First-principles data

1. orthorhombic Li4Rb3KTe4 [Amm2, no. 38]: hybrid DFT (HSE06) mean atomic volume 32 A^3/atom
2. tetragonal LaCsSi2O6 [P4/mmm, no. 123]: DFT (PBEsol) mean atomic volume 11 A^3/atom
3. NaBrF2 [R-3m]: PBEsol+D3 mean atomic volume 18 A^3/atom
4. rhombohedral IrRh4 [R-3m, no. 166]: hybrid DFT (HSE06) mean atomic volume 14 A^3/atom
5. trigonal CsNO2 [P3121, no. 152]: DFT (PBEsol) mean atomic volume 20 A^3/atom
6. monoclinic C34H22S4 [C2/m, no. 12], at 1.5 GPa: r2SCAN+D3(BJ) mean atomic volume 10 A^3/atom [lab value: C34H22S4 (C2/m) at ambient pressure: volume 11.16 Å³/atom (150 K, diffraction)]
7. CaB2O4 [Cccm]: DFT (PBEsol) mean atomic volume 10 A^3/atom [lab value: CaB2O4 (Pccn): volume 10.35 Å³/atom (diffraction)]
8. V5Pd [C2/m]: r2SCAN+rVV10 mean atomic volume 13 A^3/atom